LaY3Ag4O4 (#107) (+2% (100) biaxial strain) was studied in DFT (PBEsol), where its V/N equals 19.1 A^3/atom.
In experiments on PuOs2 (Fd-3m), the volume is 17.79 Å³/atom (diffraction). Within DFT-LDA, PuOs2 (#194) is found to have a V/N of 16.9 A^3/atom.
Within PET-OMat-S (machine-learned potential), V2CrSi6 (#21) (+1% (100) biaxial strain) is found to have a V/N of 12.7 A^3/atom.
Within DFT (PBEsol), Ba2IrO4 (I4/mmm) is found to have a V/N of 14.9 A^3/atom.
In2Ga5P6Sb (#160) was studied in r2SCAN meta-GGA, where its V/N equals 22.9 A^3/atom.
Ti2VW3 (#123) was studied in DFT (PBEsol), where its V/N equals 15.1 A^3/atom.
Within CHGNet 0.3.0 (machine-learned potential), CsCl-type ErZn is found to have a V/N of 22.1 A^3/atom.
CuSiP2 (#122) was studied in PET-OMAD-S (machine-learned potential), where its V/N equals 17.5 A^3/atom.